Computed values

formula & space group & system & functional & remark & result & measured \\
\hline
NaCl (sodium chloride) & - & - & DFT-LDA & - & m$_h$* (harmonic average over directions) 1.194 m₀ & - \\
epsilon-indium sulfide & - & - & GGA-PBEsol & - & m$_h$* (harmonic average over directions) 0.678 m₀; G$_H$ 24.84 GPa; E$_{Hill}$ 67.52 GPa; second-order elastic constant C$_{11}$ 126.1 GPa; second-order elastic constant C$_{12}$ 73.33 GPa & - \\
Li2O & Fm-3m & at 10 GPa & GGA-PBE & - & m$_h$* (harmonic average over directions) 1.325 m₀ & - \\
CaF2 & Fm-3m & -1.5% biaxial strain in the (001) plane, other dimensions held & TPSS & - & m$_h$* (harmonic average over directions) 1.890 m₀ & - \\
trigonal CaMg$_2$Sb$_2$ & P$\bar{3}$m1, no. 164 & under 2 GPa pressure & DFT-LDA & - & m$_h$* (harmonic average over directions) 0.208 m₀ & - \\
antifluorite lithium selenide & Fm$\bar{3}$m, no. 225 & - & GGA-PBE & - & m$_h$* (harmonic average over directions) 0.574 m₀ & - \\
cubic B$_4$P$_3$N & P$\bar{4}$3m, no. 215 & - & DFT-LDA & - & m$_h$* (harmonic average over directions) 0.272 m₀; formation energy referenced to the F$\bar{4}$3m phases of BP and BN 346.5 meV atom⁻¹ & - \\
zinc-blende AlAs & F-43m & +0.8% biaxial strain in the (111) plane & PBE+D3 & - & m$_h$* (harmonic average over directions) 0.227 m₀; energy relative to the unstrained structure 1.412 meV atom⁻¹; average in-plane normal stress (+ tensile, − compressive) 1.232 GPa & - \\
MgCd2Te3 & P3m1 & - & GGA-PBEsol & - & m$_h$* (harmonic average over directions) 0.213 m₀; G$_H$ 13.26 GPa; E$_{Hill}$ 35.80 GPa; second-order elastic constant C$_{11}$ 61.64 GPa; second-order elastic constant C$_{12}$ 31.37 GPa & - \\
2H-tin disulfide & P$\bar{3}$m1, no. 164 & -3% (0001) biaxial strain & LDA (VWN) & - & m$_h$* (harmonic average over directions) 0.507 m₀ & - \\
wurtzite cadmium selenide & - & - & GGA-PBEsol & - & m$_h$* (harmonic average over directions) 0.165 m₀; G$_H$ 14.81 GPa; E$_{Hill}$ 40.60 GPa; second-order elastic constant C$_{11}$ 73.00 GPa; second-order elastic constant C$_{12}$ 44.56 GPa & hole mass = 0.6 m_e (density-of-states), shear modulus = 15.3 GPa, Young's modulus = 42 GPa, C11 = 74.9 GPa (single crystal, 300 K), C12 = 45.2 GPa (hexagonal, point group 6mm, single crystal) \\
cubic ordered Mg$_{0.75}$Zn$_{0.25}$O & Pm$\bar{3}$m, no. 221 & under biaxial strain of -3% in the (001) plane, other dimensions fixed & LDA (VWN) & doubtful & m$_h$* (harmonic average over directions) 0.852 m₀ & - \\
hexagonal MgS (magnesium sulfide) & P6$_3$mc, no. 186 & - & GGA-PBEsol & - & m$_h$* (harmonic average over directions) 0.741 m₀ & - \\
CdTe (cadmium telluride) & - & - & DFT-LDA & - & m$_h$* (harmonic average over directions) 0.130 m₀ & hole mass = 0.63 m_e \\
tetragonal B$_2$NP & P$\bar{4}$m2, no. 115 & -1.5% (001) biaxial strain & DFT-LDA & - & m$_h$* (harmonic average over directions) 0.298 m₀ & - \\
zinc-blende boron arsenide & - & under 5 GPa pressure & GGA-PBEsol & - & m$_h$* (harmonic average over directions) 0.231 m₀ & - \\